Compound  Symmetry  Case  Method  Remark  Result  experiment
(10-10)-oriented hexagonal CrMoN2 surface  P6_3/mmc, hexagonal  film 7.2 angstroms in thickness  DFT (PBE)  doubtful  electronic density of states near the Fermi level (within about 0.2 eV) 0.837 states/eV per atom  -
monoclinic SnBeS2  Cm, monoclinic  sheet, 4 layers thick  PBE+D3  doubtful  electron affinity (EA) 4.63 eV  -
tetragonal SrFe2As2 (Sr-122)  I4/mmm, tetragonal  -  DFT-LDA  doubtful  electronic density of states near the Fermi level (within about 0.2 eV) 0.641 states/eV per atom  -
hexagonal LuPdIn  P-62m, hexagonal  tin substitutional on indium (Sn_In), x_Sn = 11.1%  r2SCAN meta-GGA  -  a-axis lattice constant 7.676 angstrom; c 3.660 angstrom; doped-site bond distance d_avg, averaged over the 4 nearest neighbours 2.772 angstrom; volume change per atom -0.215 %  -
orthorhombic BaSi (barium monosilicide)  Cmcm, orthorhombic  (001) face, film 12.5 angstroms in thickness  DFT (PBE)  -  mean nearest-neighbour distance 2.903 angstrom; z_max − z_min of the slab's atomic positions 11.06 angstrom; smallest interatomic separation 2.389 angstrom  -
(10-10)-oriented trigonal ordered Hf0.5Ti0.5N surface  P-3m1, trigonal  film 10.5 angstroms in thickness  DFT-LDA  -  electronic density of states near the Fermi level (within about 0.2 eV) 0.432 states/eV per atom  -
Al2PAs  Pmn21  -  MACE-MPA-0 (machine-learned potential)  -  K0 90 GPa  -
(11-20)-oriented hexagonal ordered Hf0.5Zr0.5N surface  P-6m2, hexagonal  film 9.4 angstroms in thickness  DFT (PBEsol)  -  workfunction 3.86 eV  -
(110)-oriented tetragonal Mo2Co2Ni surface  I4/mmm, tetragonal  film 5.5 angstroms in thickness  DFT (PBEsol)  -  workfunction 4.66 eV  -
monoclinic ordered In0.25Ga0.75Se  P2_1/m, monoclinic  -  HSE06@PBE  -  theoretical smallest valence-to-conduction band gap at the same k-point 1.467 eV  -
tetragonal ordered Ba0.5Sr1.5ScNbO6  P4mm, tetragonal  -  PBEsol0  -  theoretical energy gap 2.79 eV  -
(110)-oriented tetragonal CrCo surface  P4/mmm, tetragonal  film 6.9 angstroms in thickness  DFT (PBEsol)  doubtful  E_surf 3.65 J m-2  -
monoclinic ordered GeS0.5Se0.5  P2_1/m, monoclinic  -  HSE06@PBE  -  theoretical energy gap 1.45 eV  GeS0.5Se0.5 (alloy, Pnma): band gap 1.38 eV (polarised absorption and photoreflectance)
hexagonal ordered Ta0.5Nb0.5C  P-6m2, hexagonal  neutral niobium monovacancy (V_Nb), 32-atom supercell, elemental reference states  DFT (PBEsol)  -  defect formation energy 4.94 eV  -
Li2PbGeS4  I-42m  (100) surface, 13.0 Å film  HSE06@PBE  -  theoretical energy gap 2.78 eV  bulk Li2PbGeS4 (I-42m): band gap 2.41 eV
monoclinic AgPS3  C2/m, monoclinic  -  DFT (PBEsol)  -  V/N 20.8 Å3/atom  volume 21.13 Å³/atom (diffraction)
rhombohedral LaYAl2O6  R32, rhombohedral  -  revPBE  -  theoretical energy gap 4.60 eV  -
(11-20)-oriented rhombohedral ordered MgS0.25Se0.75 surface  R3m, rhombohedral  film 8.2 angstroms in thickness  HSE06 hybrid DFT  -  electron affinity (EA) 3.00 eV  -
trigonal ordered InTe0.5S0.5  P3m1, trigonal  -  PET-OMat-S+D3(BJ) (machine-learned potential)  -  Voigt–Reuss–Hill shear modulus 13.75 GPa; VRH Young's modulus 35.42 GPa; C11 59.03 GPa; C12 22.62 GPa; C13 14.67 GPa; C33 37.74 GPa  -
HfMoN2  P-6m2  (11-20) surface, 7.4 Å film  DFT (PBE)  -  E_surf 2.09 J m-2  -
(101)-oriented tetragonal KAlTe2 surface  I4/mcm, tetragonal  film 8.0 angstroms in thickness  DFT (PBEsol)  -  electron affinity (EA) 2.78 eV  -
InAlP2  Pmn21  (100) surface, 6.0 Å film  HSE06 hybrid DFT  -  theoretical energy gap 1.88 eV  Al0.5In0.5P (alloy, F-43m): smallest direct gap 2.61 eV (film, 6e+17 carriers per cm³, p-type cladding layer in laser structure, photoreflectance)
(11-20)-oriented trigonal ordered In0.5Al0.5Sb surface  P3m1, trigonal  film 4.5 angstroms in thickness  DFT (PBEsol)  -  electron affinity (EA) 3.78 eV  -
(11-20)-oriented rhombohedral BiSb3 surface  R3m, rhombohedral  film 6.6 angstroms in thickness  DFT (PBEsol)  -  E_surf 0.50 J m-2  -
(110)-oriented MnP-type nickel monosilicide surface  -  film 7.0 angstroms in thickness  vdW-DF2  -  workfunction 4.60 eV  NiSi (Pnma): work function 4.84 eV
zincblende gallium phosphide  -  -  PBEsol+D3  -  V/N 20.3 Å3/atom  volume 20.24 Å³/atom (diffraction)
(010)-oriented orthorhombic Pd2Pt4Ge3 surface  Amm2, orthorhombic  film 11.6 angstroms in thickness  DFT (PBE)  -  workfunction 5.01 eV  -
tetragonal zirconia  -  titanium substitutional on zirconium (Ti_Zr), 1 of 8 replaced  DFT (PBE)  -  a-axis lattice constant 3.630 angstrom; c 5.133 angstrom; doped-site bond distance d_avg, averaged over the 4 nearest neighbours 1.887 angstrom; volume change per atom -2.413 %  -
W3Ge2Si4  C2/m  (010) surface, 6.8 Å film  DFT (PBE)  -  electronic density of states near the Fermi level (within about 0.2 eV) 0.689 states/eV per atom  -
LiI  P63mc  -  PBE+D3(BJ)  -  V/N 31.1 Å3/atom  LiI (Fm-3m): volume 27.00 Å³/atom (diffraction)
bcc Fe  Im-3m  (001) surface, 11.3 Å film  DFT (PBE)  -  E_surf 2.55 J m-2  Fe (δ, Im-3m): mean surface energy 1.91 J/m² (at melting point, in argon, zero creep)
orthorhombic Ta2O5 (tantalum pentoxide)  Pmmn, orthorhombic  hafnium substitutional on tantalum (Hf_Ta), x_Hf = 12.5%  DFT (PBE)  doubtful: the moment doesn't fit the electron count, so bands are partly filled on this k-mesh  total magnetic moment per cell 0.749 Bohr magnetons; largest local magnetic moment (spin contribution) 0.090 Bohr magnetons  -